DFT results

| crystal | symmetry | case | experimental value | method | cell volume per atom [A^3/atom] |
|---|---|---|---|---|---|
| TiV2Tc2Co | P42/mmc | - | - | r²SCAN | 13.6 |
| GaAl | Cmcm | - | - | r²SCAN | 16.7 |
| 1T-NbTe<sub>2</sub> | - | - | NbTe2 (C2/m): volume 26.20 Å³/atom (diffraction) | r²SCAN+rVV10 | 27.2 |
| KBiO(SO<sub>4</sub>) | I-4 | - | - | r²SCAN | 20.2 |
| ScCrV<sub>3</sub>MoO<sub>9</sub> | P-3 | - | - | HSE | 10.5 |
| PbPdO<sub>3</sub> | R-3 | - | - | HSE06+D3 | 14.9 |
| Hf<sub>3</sub>GaB<sub>3</sub>Bi<sub>2</sub> | P321 | - | - | GGA-PBEsol | 17.3 |
| LiInHfZrS<sub>6</sub> | C2/c | - | - | r²SCAN+rVV10 | 22.1 |
| AlSbTe<sub>3</sub> | P-3m1 | - | - | rev-vdW-DF2 | 33.2 |
| Cs<sub>2</sub>Li<sub>6</sub>Sb<sub>2</sub>Te | R-3m | - | - | r²SCAN+rVV10 | 28.4 |
| Cu<sub>15</sub>B<sub>16</sub>HSe<sub>31</sub>S | P1 | - | - | r²SCANh | 16.7 |
| Ta<sub>4</sub>HgTe<sub>2</sub> | I4/mmm | - | - | r²SCAN | 25.2 |
| Ba<sub>7</sub>In<sub>4</sub>HfTa<sub>4</sub>O<sub>24</sub> | R3m | - | - | r²SCAN | 14.2 |
| NaMnFeO4 | P-1 | - | - | r²SCAN+U | 11.8 |
| LuVO4 | P21/c | no spin | LuVO4 (I41/amd): volume 12.80 Å³/atom (298 K, diffraction) | r²SCAN | 12.0 |
| FeB2 | Pnma | - | FeB2 (P6/mmm): volume 8.12 Å³/atom (diffraction) | r²SCAN | 7.1 |
| Hf<sub>7</sub>OsO<sub>16</sub> | P1 | - | - | r²SCAN | 11.0 |
| Zr<sub>3</sub>N<sub>4</sub> | C2/m | - | Zr3N4 (I-43d): volume 10.94 Å³/atom (diffraction) | r²SCAN | 13.6 |
| Zr<sub>5</sub>ZnSn<sub>3</sub> | P6<sub>3</sub>/mcm | - | - | r²SCAN | 21.3 |
| Cs<sub>9</sub>PTe<sub>3</sub> | Pm-3m | - | - | r²SCAN+rVV10 | 51.4 |
| V<sub>3</sub>O<sub>7</sub> | I2<sub>1</sub>2<sub>1</sub>2<sub>1</sub> | - | - | r²SCAN+U | 16.8 |
| Y<sub>15</sub>Ga<sub>3</sub>TeS<sub>11</sub> | P1 | - | - | r²SCAN | 22.7 |
| NaRh<sub>3</sub>O<sub>6</sub> | Cmcm | - | - | r²SCAN | 13.2 |
| HfGeAs | P4/nmm | - | - | r²SCAN | 18.4 |